Benchmark for Sr2ZnN2 (I4/mmm)

### Volume
| source | value | notes |
|---|---|---|
| measured | 19.24 Å³/atom | diffraction |
| PET-OMAD-S (machine-learned potential) | 18.52 Å³/atom | calculated |
| DFT (r2SCAN) | 18.96 Å³/atom | calculated |
| PBE+D4 | 19.17 Å³/atom | calculated |
| DFT (LDA) | 17.92 Å³/atom | calculated |
| PW91 | 19.25 Å³/atom | calculated |
| hybrid DFT (HSE06) | 19.01 Å³/atom | calculated |
| PET-OMat-S (machine-learned potential) | 19.46 Å³/atom | calculated |
| r2SCAN+rVV10 | 18.73 Å³/atom | calculated |
| vdW-DF-C09 | 18.38 Å³/atom | calculated |
| PET-OMAD-S+D3(BJ) (machine-learned potential) | 17.89 Å³/atom | calculated |
| WC | 18.58 Å³/atom | calculated |
| DFT-PBE | 19.38 Å³/atom | calculated |
| DFT-PBEsol | 18.61 Å³/atom | calculated |
| SevenNet-0 (machine-learned potential) | 19.46 Å³/atom | calculated |

### Lattice constant a
| source | value | notes |
|---|---|---|
| measured | 3.857 Å | diffraction |
| DFT-PBEsol | 3.826 Å | calculated |
| DFT (r2SCAN) | 3.858 Å | calculated |

### Lattice constant c
| source | value | notes |
|---|---|---|
| measured | 12.935 Å | diffraction |
| DFT (r2SCAN) | 12.81 Å | calculated |
| DFT-PBEsol | 12.71 Å | calculated |